Calculated properties

Ti3MoRh intermetallic (space group Cmcm), (001) surface plane by DFT (r2SCAN) → electron work function 4.4 eV
rubidium telluride (RbTe4) (space group P21/c) by r2SCAN+rVV10 → shear elastic modulus 8 GPa, elastic modulus 20 GPa
Mg2HgTe2Se (space group Cmc21), (100) surface plane by r2SCAN+rVV10 → surface energy 0.4 J m-2
FeCo5Ga2 (space group I4/mmm) by DFT (r2SCAN) → maximum local magnetic moment 3.04 μ_B, magnetisation μ_0M 1.37 T, modulus of the electron spin polarization P(E_F) 17 %, FM stabilisation energy against the most favourable competing order 22 meV per magnetic atom
C6O2F4 (space group P21/c) by the RPA on formation and cohesion (on r2SCAN's orbitals) → cohesive energy in the random-phase approximation 4.92 eV/atom, ΔE_f^RPA -0.72 eV/atom
Ba2Zn(PO4)2 (space group C2/m) by DFT (r2SCAN) → K_0 67 GPa
FeNi5 (space group C2/m) by DFT (r2SCAN) → calculated band gap E_g 0.0 eV
AgGaTeSe (space group I212121) by the RPA on the volume (on r2SCAN's orbitals) → RPA equilibrium volume 27.30 Å^3/atom
V3(PO4)4 (space group P21/c) by r2SCAN+U → K_0 53 GPa
Mn2Co2Al7 intermetallic (space group C2/m) by DFT (r2SCAN) → shear elastic modulus 84 GPa, elastic modulus 205 GPa
iron silicide (Fe7Si2) (space group P-3m1) by DFT (r2SCAN) → shear elastic modulus 69 GPa, elastic modulus 185 GPa
SiTeS (space group P21/c) by r2SCAN+rVV10 → ρ_calc 3.57 g/cm^3, energy relative to competing phases 28 meV/atom, cohesive energy (E_coh) 3.86 eV/atom
cobalt manganese oxide (Co2Mn3O8) (space group Pmn21), transition: Curie by HSE06 fit to orders → mean-field Curie temperature from HSE06 energy mapping 207 K, Weiss temperature θ from exchange constants fitted to HSE06 spin-configuration energies -175 K, magnon band width W_mag (HSE06 fit to spin configurations) 46 meV, D_sw (HSE06 energy mapping) 154 meV Å²
calcite-type ScBO3 (space group R-3c) by r2SCAN+rVV10 → ρ_calc 3.47 g/cm^3, cohesive energy (E_coh) 7.13 eV/atom [measured: density = 3.45 g/cm³ (calcite type)]
L12 YTl3 by DFT (r2SCAN) → volume 26 Å^3/atom [measured: volume = 25.71 Å³/atom (diffraction)]
half-Heusler ScNiBi (space group F-43m) by derived from the RPA on a second structure type (on r2SCAN's orbitals) → absolute RPA energy difference relative to the ZrBeSi-type structure 271 meV/atom
YPt2Zn4 intermetallic (space group P42/mnm), (100) surface plane by DFT (r2SCAN) → surface energy 1.2 J m-2
normal spinel ZnFe2O4 by spin-polarised G0W0 from HSE06 (with PBEsol+U's spin-orbit coupling added) → conduction band edge spin splitting (HSE06+G0W0 with SOC) 0.00 eV, HSE06+G0W0 band gap with spin-orbit coupling 3.71 eV, E(lowest empty d) − E_CBM (G₀W₀/HSE06 + SOC) 0.00 eV
titanium tin oxide (Ti3SnO) (space group Pm-3m) by DFT (r2SCAN) → K_0 136 GPa
B1 NaCl by r2SCAN+rVV10 → volume 22 Å^3/atom [measured: volume = 21.99 Å³/atom (293 K, diffraction)]
CsGe3As3 (space group Pnma) by r2SCAN+rVV10 → shear elastic modulus 20 GPa, elastic modulus 47 GPa
manganese gallium silicide (MnGaSi) (space group I4/mmm) by DFT (r2SCAN) → volume 13 Å^3/atom
Nb2Co (space group I4/mcm) by DFT (r2SCAN) → shear elastic modulus 67 GPa, elastic modulus 182 GPa
alpha-Cu3V2O8 (space group P-1) by r2SCAN+U → volume 12 Å^3/atom [measured: volume = 11.98 Å³/atom (diffraction)]
titanium niobium carbide (TiNb2C2) (space group C2/c) by PBEsol+DMFT at 600 K with a fixed double counting, paramagnetic → energy gap from paramagnetic DMFT 0.0 eV, correlation-induced mass enhancement calculated with DMFT 1.12, electronic specific heat coefficient γ per formula unit from dynamical mean-field theory 9.8 mJ/(mol K²), equal-time local moment from DMFT 1.698 μ_B, long-time μ_loc (DMFT) 0.10 μ_B
strontium gallium nitride (Sr2GaN) (space group Cmcm) by DFT (r2SCAN) → shear elastic modulus 21 GPa, elastic modulus 53 GPa
Fe3Pt4Al intermetallic (space group P4/mmm), double counting: fixed, kelvin: 600 by r2SCAN+DMFT at 600 K with a fixed double counting, paramagnetic → energy gap from paramagnetic DMFT 0.0 eV, maximum persistent local moment μ_loc (one Cartesian component, paramagnetic DMFT) 2.63 μ_B, largest DMFT instantaneous on-site magnetic moment (z component) 2.83 μ_B
Mn3Al10 intermetallic (space group P63/mmc) by DFT (r2SCAN) → magnetization M 0.0 μB/atom
potassium manganese telluride (K6MnTe4) (space group P63mc) by DFT (r2SCAN) → K_0 17 GPa
Gd3BiO3 (space group C2/m) by DFT (r2SCAN) → shear elastic modulus 44 GPa, elastic modulus 114 GPa
magnesium nickel hydride (Mg2Ni2H5) (space group P4/mmm), (110) surface plane, without spin polarization by DFT (PBEsol) → surface energy 0.9 J m-2
sodium aluminum selenide (NaAlSe2) (space group I4/mcm) by DFT (r2SCAN) → calculated band gap E_g 3.0 eV